Crystal & Space group & System & measured & Functional & Remark & Result \\
\hline
Ge1 Si1 & #156 & -0.8% biaxial strain in the (0001) plane & Si0.5Ge0.5 (diamond-type random alloy, Fd-3m): highest zone-centre phonon 490 cm⁻¹ (film, 300 K, Raman scattering) & PBE & without LO-TO splitting & highest optical phonon frequency at Γ 476 cm^-1 \\
rock salt HgTe & - & started as R-3m & HgTe (F-43m): shear modulus 14.7 GPa, Young's modulus 39.4 GPa (290 K, Hill average from single-crystal stiffnesses), Poisson's ratio 0.35 (290 K, Hill average from single-crystal stiffnesses), longitudinal speed of sound 2.76 km/s (298 K) & PBE & - & density of states within about 0.2 eV of the Fermi energy 0.609 states/eV per atom; Fermi-surface average of v_F 7.538 10⁵ m/s; shear modulus (VRH average) 16.36 GPa; VRH Young's modulus 43.95 GPa; Voigt-Reuss-Hill Poisson ratio ν_VRH 0.343; polycrystalline longitudinal sound velocity 2.716 km s⁻¹ \\
Au1 Cr2 Fe1 O4 & #12 & - & - & AM05 & - & net magnetic moment μ 1.13 μ_B/atom \\
O6 Pb2 Ti1 Zr1 & #38 & +2% uniaxial strain along [100] & - & PBEsol+U & - & conduction-band effective mass 0.30 m_0 \\
As1 Nb1 P3 W1 & #8 & - & - & PET-OMAD-S (machine-learned potential) & - & cell volume per atom 15.6 A^3/atom \\
Al3 Ga2 In1 N6 & #8 & -1.5% uniaxial strain along [100] & - & MACE-MPA-0 (machine-learned potential) & - & energy difference ΔE with respect to the unstrained lattice 2.213 meV per atom; longitudinal stress in uniaxial tension (+) or compression (−) -3.963 GPa \\
C2 Si1 Zr1 & #186 & - & - & LDA & - & harmonic mean of the directional hole effective masses 0.743 m_0 \\
La1 Mn2 Si2 & #139 & - & ordered moment 2.74 μB (for Mn, 4.2 K, neutron powder diffraction) & PBEsol & - & density of states within about 0.2 eV of the Fermi energy 0.597 states/eV per atom; DOS spin polarization near E_F -4.57 %; maximum atom-resolved spin moment 1.811 μB \\
Cs1 In1 S2 & #122 & - & - & HSE06@PBE & - & calculated smallest valence-to-conduction band gap at the same k-point 2.891 eV \\
Al5 As2 In1 N4 & #8 & - & - & PBEsol & - & calculated band gap 0.00 eV \\
Nb2AsP & Pc & -1.5% biaxial strain in the (001) plane & - & PBEsol & - & cell volume per atom 16.1 A^3/atom \\
Bi2 O2 Se1 & #139 & - & - & HSE06 & - & calculated smallest valence-to-conduction band gap at the same k-point 2.235 eV \\
Al3 As1 P1 Sb1 & #44 & - & - & PET-MAD-S 1.6 (machine-learned potential) & - & formation enthalpy -0.49 eV/atom \\
Al5 As2 P1 Sb2 & #8 & on the lattice of Ga5PAs2Sb2 & - & PBE & - & conduction-band effective mass 0.37 m_0 \\
Ga4SeS3 & P3m1 & -0.8% biaxial strain in the (0001) plane & - & PBE+D3(BJ) & without LO-TO splitting & highest optical phonon frequency at Γ 355 cm^-1 \\
Ag5Cl4Br & C2/m & - & - & PBEsol & - & calculated band gap 0.65 eV \\
Pb4 S1 Se2 Te1 & #160 & - & - & PET-OMat-S (machine-learned potential) & without LO-TO splitting & highest optical phonon frequency at Γ 187 cm^-1 \\
Pb2 S3 Se3 Sn4 & #6 & - & - & rSCAN & - & calculated band gap 0.69 eV \\
L10 NiCu & - & - & - & EAM (force field) & - & cell volume per atom 11.3 A^3/atom \\
Ag1 Cl2 Cu1 & #115 & - & - & PBE0 & - & calculated smallest valence-to-conduction band gap at the same k-point 2.791 eV \\
Ge3 N8 Si3 & #6 & +1% uniaxial strain along [001] & - & PBE & - & unit cell dimension a 7.868 angstrom; cell length b 3.014 angstrom; lattice parameter c 7.979 angstrom; D_calc 4.209 g/cm3; ⟨d_NN⟩ 1.782 angstrom; shortest bond length from N to its first coordination sphere 1.748 angstrom \\
Pt1 Si2 Ti1 & #31 & - & - & PBE & - & unit cell dimension a 4.044 angstrom; cell length b 5.657 angstrom; lattice parameter c 5.110 angstrom; D_calc 8.497 g/cm3; ⟨d_NN⟩ 2.563 angstrom; shortest bond length from Ti to its first coordination sphere 2.629 angstrom \\
Mo1 Re1 Se8 Sn2 & #156 & on the lattice of MoReSn2S8 & - & PBE & - & density of states within about 0.4 eV of the Fermi energy 0.492 states/eV per atom \\
elpasolite Cs₂NaLaCl₆ & #225 & - & - & HSE03 & - & calculated band gap 6.27 eV \\